Calculated properties

| Crystal | Space group | Case | Theory | Remark | Result | lab value |
|---|---|---|---|---|---|---|
| rhombohedral LuBiO3 | R-3 | - | HSE06 | - | theoretical band gap 3.69 eV | - |
| ScZrRhCu | F-43m | +1.5% biaxial strain in the (001) plane | r2SCAN | - | V/N 17.4 A^3/atom | - |
| triclinic WPt | P-1 | - | PBEsol | - | bulk resistivity at room temperature 12.7 μΩ cm | - |
| orthorhombic Rb2PdF3Br | Amm2 | - | HSE06 | - | theoretical direct band gap 3.071 eV | - |
| MgHgSe2 | Pmn21 | - | HSE06 | - | density 6.176 g/cm3; nearest-neighbor distance averaged over all atoms 2.563 angstrom; unit-cell parameter a 3.952 angstrom; lattice parameter b 8.116 angstrom; length of lattice vector c 6.419 angstrom; average Hg-site bond length (4 nearest neighbors) 2.734 angstrom | - |
| tetragonal TaNbCu3Al3 | P4mm | - | HSE06 | - | theoretical band gap 0.00 eV | - |
| monoclinic Hg2MgZn3S4Se2 | Pm | - | MACE-MPA-0+D3(BJ) (machine-learned potential) | - | Hill shear modulus 17.61 GPa; E_Hill 48.07 GPa; maximum zone-centre vibrational frequency of the computational cell 341.4 1/cm; ΔE_mix vs. R3m HgZn2S2Se and R3m HgMg2S2Se 4.767 meV per atom; VRH Poisson's ratio 0.365; longitudinal wave velocity of the polycrystalline aggregate 3.890 km s⁻¹ | - |
| tetragonal Pt8B3C | P4/mmm | - | MACE-MPA-0 (machine-learned potential) | without LO-TO splitting | highest Γ-point phonon frequency 407 1/cm | - |
| tetragonal Rb2TeO4 | I-42m | - | SevenNet-0+D3(BJ) (machine-learned potential) | - | K0 18 GPa | - |
| tetragonal FeSb2 | I4/mcm | on the lattice of FeBi2 | PBEsol+SOC | - | magnetization M 0.80 μB per atom | - |
| trigonal SrMg2H6 | P-31m | -2.25% biaxial strain in the (11-20) plane | LDA | without LO-TO splitting | highest Γ-point phonon frequency 1382 1/cm | - |
| orthorhombic Cu2CdZrS2Se2 | Fmm2 | - | PBEsol | - | frequency of the lowest Γ-point optical mode (negative values denote imaginary frequencies) 45.66 1/cm | - |
| Cs2ZnF4 | I4/mmm | - | r2SCAN | - | ΔEf -2.84 eV atom⁻¹ | - |
| MgY3C | Pm-3m | +3% uniaxial strain along [110] | HSE06 | - | V/N 25.3 A^3/atom | - |
| rhombohedral MgCdZnMoO6 | R3 | - | SevenNet-l3i5 (machine-learned potential) | without LO-TO splitting | highest Γ-point phonon frequency 738 1/cm | - |
| monoclinic Nb2S5 | C2/m | - | HSE06 | - | theoretical direct band gap 0.918 eV | - |
| LaNbO4 | I41/a | -3% uniaxial strain along [001] | LDA | - | theoretical band gap 4.05 eV | LaNbO4 (C2/c): optical gap = 4.35 eV (from a fit that allows for excitons, at an unstated temperature, by diffuse reflectance, on a powder) |
| orthorhombic CaSnSSe | Pmm2 | - | PET-MAD-S 1.6 (machine-learned potential) | without LO-TO splitting | highest Γ-point phonon frequency 187 1/cm | - |
| hexagonal LiO | P-62m | +3% uniaxial strain along [1-100] | r2SCAN | - | lattice thermal conductivity (κxx + κyy + κzz)/3 at 300 K 6.829 W/(m·K); lattice thermal conductivity perpendicular to the c axis at 300 K 5.785 W/(m·K); κL along the c axis at 300 K 8.918 W/(m·K); average lattice thermal conductivity of the isotopically pure crystal at 300 K 6.856 W/(m·K) | - |
| HfTaMo2 | P4/mmm | - | r2SCAN | - | bulk resistivity at room temperature 16.0 μΩ cm | - |
| Ni2SiO4 spinel | - | -1.5% biaxial strain in the (111) plane | PET-OMat-S (machine-learned potential) | - | frequency of the lowest Γ-point optical mode (negative values denote imaginary frequencies) 157.0 1/cm | - |
| AsP3O4F4 | P1 | - | r2SCAN+D3(BJ)-ATM | - | V/N 16.0 A^3/atom | - |
| tetragonal VW2 | I4/mmm | - | HSE06 | - | ΔEf -0.11 eV atom⁻¹ | - |
| monoclinic Zr4VCr3Ge4 | C2/m | - | PBEsol | doubtful: the cell and its end members may not have kept one structure | ΔE_mix vs. I4/mmm ZrVGe and I4/mmm ZrCrGe -3.948 meV per atom | - |